DFT results

At the MACE-MPA-0 (machine-learned potential) level, Sr2RuHfO6 (space group P4/mmm, no. 123) (under 8 GPa pressure) shows a cell volume per atom of 13 Å³/atom.
According to DFT (PBE), MnFeNi6 (space group P4/mmm, no. 123) (+1% biaxial strain parallel to (001)) has a cell volume per atom of 12 Å³/atom.
According to DFT (PBEsol), PbSiGe2 (space group P3m1, no. 156) (-0.75% axial strain in the [11-20] direction) has a cell volume per atom of 26 Å³/atom.
At the DFT (PBE) level, ZrSi2O6 (space group C222) shows a cell volume per atom of 17 Å³/atom.
At the revPBE level, Mg3VO4 (space group Pm-3m, no. 221) shows a cell volume per atom of 10 Å³/atom.
As measured, unstrained Mg2GeO4 (Fd-3m) has a volume of 10.01 Å³/atom (diffraction). At the MACE-MPA-0 (machine-learned potential) level, magnesium orthogermanate (space group P-3m1, no. 164) (+1% biaxial strain parallel to (0001)) shows a cell volume per atom of 12 Å³/atom.
In experiments on unstrained SiC (R3m), the volume is 10.35 Å³/atom (diffraction). At the DFT (PBE) level, 4H-silicon carbide (-0.75% biaxial strain parallel to (0001)) shows a cell volume per atom of 10 Å³/atom.
At the DFT (PBE) level, Ti2IrCu (space group P4/mmm, no. 123) shows a cell volume per atom of 15 Å³/atom.
As measured, unstrained NiSe2 (Pa-3) has a volume of 17.67 Å³/atom (diffraction). At the PET-OMat-S (machine-learned potential) level, nickel diselenide (space group Pa-3, no. 205) (+3% biaxial strain parallel to (111)) shows a cell volume per atom of 18 Å³/atom.
According to PBE+U, RbGdZnF6 (space group P21/m) has a cell volume per atom of 16 Å³/atom.
At the EAM (force field) level, WTaAg2 (space group Imm2) (at 6 GPa) shows a cell volume per atom of 17 Å³/atom.
According to DFT (LDA), IrCu (space group P4/mmm, no. 123) has a cell volume per atom of 13 Å³/atom.